DFT results

Q: What does PBEsol give for HfW₂Si₆ in C222?
A: The electrical resistivity at 300 K is 63 micro-ohm cm.

Task: estimate the r²SCAN result for Sc₃Ru₂Cu in P4/mmm (on the lattice of Ti3Ru2Cu).
Answer: electrical resistivity at 300 K 7 micro-ohm cm

Q: What does r²SCAN give for Nb₂PtPd in I4/mmm?
A: The electrical resistivity at 300 K is 12 micro-ohm cm.

Task: estimate the PBEsol result for TiNb2Mo in F-43m.
Answer: electrical resistivity at 300 K 24 micro-ohm cm

Task: estimate the r²SCAN result for orthorhombic NiGe (+3% uniaxial strain along [010]).
Answer: electrical resistivity at 300 K 11 micro-ohm cm
When NiGe (Pnma) is measured, the resistivity is 22 μΩ cm (film, 295 K).

Q: What does r²SCAN give for CaNiPd in Imma?
A: The electrical resistivity at 300 K is 23 micro-ohm cm.

Task: estimate the r²SCAN result for HfTa₂Al₄ in I4/mmm.
Answer: electrical resistivity at 300 K 43 micro-ohm cm

Q: What does PBEsol give for Sc₃Sb₂Se in P3̄m1?
A: The electrical resistivity at 300 K is 31 micro-ohm cm.

Q: What does PBEsol give for HfPdCu in P4/nmm?
A: The electrical resistivity at 300 K is 13 micro-ohm cm.

Task: estimate the r²SCAN result for V₂Al₃ in P4/m (on the lattice of Ti2Al3).
Answer: electrical resistivity at 300 K 55 micro-ohm cm

Task: estimate the r²SCAN result for Mg2HfIn in P4/mmm.
Answer: electrical resistivity at 300 K 14 micro-ohm cm

Task: estimate the r²SCAN result for Ta4Pt3 in P6/mmm.
Answer: electrical resistivity at 300 K 32 micro-ohm cm

Q: What does PBEsol give for Si₂CGe in P6₃mc (-1.5% biaxial strain in the (0001) plane)?
A: The electrical resistivity at 300 K is 38 micro-ohm cm.

Task: estimate the PBEsol result for AlB2-type BaGa₂.
Answer: electrical resistivity at 300 K 124 micro-ohm cm

Task: estimate the PBEsol result for La₃AlO in Pm3̄m (on the lattice of La3SnO).
Answer: electrical resistivity at 300 K 20 micro-ohm cm

Task: estimate the PBEsol result for BaPtAs2 in P2/m.
Answer: electrical resistivity at 300 K 31 micro-ohm cm